AgCuHgSnTe4 in I-4 / r2SCAN+rVV10 / mean atomic volume 31 Å3/atom
Ni15O32Si8Zn in C2/m, no. 12 / r2SCAN+U / mean atomic volume 9 Å3/atom
Br9CsZr2 in P2/c, no. 13 / r2SCAN+rVV10 / mean atomic volume 33 Å3/atom
Pt5Ga3 in Cmmm / r2SCAN / mean atomic volume 15 Å3/atom [measured: volume = 14.74 Å³/atom (diffraction)]
In2O6Sr3 in I4/mmm, no. 139 / HSE06 / mean atomic volume 16 Å3/atom
IrLa2O6 in P212121, no. 19 / r2SCAN / mean atomic volume 15 Å3/atom
Ba24CoO40Sn7 in I-4, no. 82 / r2SCAN / mean atomic volume 19 Å3/atom
Zn2GaPN4 in Pmn21 / r2SCAN / mean atomic volume 11 Å3/atom